* Zn$_3$Ti$_9$CN$_2$ (space group P$\bar{3}$m1): r²SCAN atomic volume 13.9 Å^3/atom
* Pt$_2$NbS$_4$Se$_2$ (space group C2/m), pressurized to 1.5 GPa: rev-vdW-DF2 atomic volume 19.5 Å^3/atom
* BeHg2ZnTe4 (space group P-4m2): PBEsol atomic volume 29.4 Å^3/atom
* In$_5$AlP$_5$Bi (space group P3m1): GFN1-xTB (tight binding) atomic volume 27.6 Å^3/atom
* ZrTi3S8 (space group R-3m): rev-vdW-DF2 atomic volume 20.4 Å^3/atom
* Ga$_8$P$_7$Sb (space group I$\bar{4}$2m), +1.6% (001) biaxial strain: GFN1-xTB (tight binding) atomic volume 23.5 Å^3/atom
* HfZrI4Cl2 (space group C2): optB88-vdW atomic volume 33.2 Å^3/atom
* Ta$_2$Mg$_2$O$_7$ (space group C2/m), uniaxial strain ∥ [100]: -1.5%: PBEsol atomic volume 13.5 Å^3/atom
* eta-Sn$_4$Au (space group Ccce), uniaxial strain ∥ [100]: +2.4%: PBEsol atomic volume 25.1 Å^3/atom [measured: unstrained Sn4Au (Aea2): volume = 24.84 Å³/atom (diffraction)]
* Ga$_2$Mg$_2$S$_5$ (space group P$\bar{3}$m1), -1% (0001) biaxial strain: BEEF-vdW atomic volume 20.8 Å^3/atom
* strontium aluminate (SrAl$_2$O$_4$) (space group Ama2): PBEsol atomic volume 13.8 Å^3/atom [measured: SrAl2O4 (P21): volume = 13.71 Å³/atom (diffraction)]
* C$_6$H$_8$N$_2$O$_2$ (space group P2$_1$/c), pressurized to 6 GPa: BEEF-vdW atomic volume 7.4 Å^3/atom [measured: C6H8N2O2 (P21/c) at ambient pressure: volume = 8.64 Å³/atom (173 K, diffraction)]